Simulation summary

With PET-MAD-S 1.6 (machine-learned potential), we obtain for VGaO4 (space group Pmc21) (-3% (001) biaxial strain) an atomic volume of 10.5 Å^3/atom. In the lab, unstrained InAs (F-43m) shows a volume of 27.79 Å³/atom (diffraction). Calculations on zinc-blende InAs (space group F-43m) (+2% uniaxial strain along [001]) with PBE+D3 yield an atomic volume of 28.9 Å^3/atom. In the lab, unstrained NaH2N (Fddd) shows a volume of 11.79 Å³/atom (diffraction). Calculations on α-NaH2N (space group Fddd) (uniaxially strained by +4.5% along [001]) with PET-OMAD-S (machine-learned potential) yield an atomic volume of 11.8 Å^3/atom. Calculations on Al3Ni9C (space group P4/mmm) (-1.2% (001) biaxial strain) with PBE yield an atomic volume of 11.0 Å^3/atom. Calculations on PtCu3Al8 (space group C222) with EAM (force field) yield an atomic volume of 16.0 Å^3/atom. Calculations on Zn2CdMg3O6 (space group P3m1) (uniaxially strained by +0.5% along [11-20]) with SevenNet-l3i5 (machine-learned potential) yield an atomic volume of 13.1 Å^3/atom. Experiment gives HgS (F-43m) a volume of 25.05 Å³/atom (diffraction). Calculations on HgS (space group P63mc) with PBE yield an atomic volume of 27.1 Å^3/atom. Calculations on SbBN2 (space group P-3m1) with rev-vdW-DF2 yield an atomic volume of 14.1 Å^3/atom. Calculations on TaBiCa2O6 (space group I4/m) (pressure: 10 GPa) with PBE yield an atomic volume of 13.5 Å^3/atom. With PBE+D3, we obtain for Ga2BAs3 (space group P3m1) (+2.4% (10-10) biaxial strain) an atomic volume of 20.9 Å^3/atom. Calculations on ordered In0.5Al0.5Sb (space group R3m) (pressure: 1 GPa) with PET-MAD-S 1.6+D3(BJ) (machine-learned potential) yield an atomic volume of 31.0 Å^3/atom. With PBEsol, we obtain for Y5Pb3 (space group P63/mcm) an atomic volume of 28.3 Å^3/atom.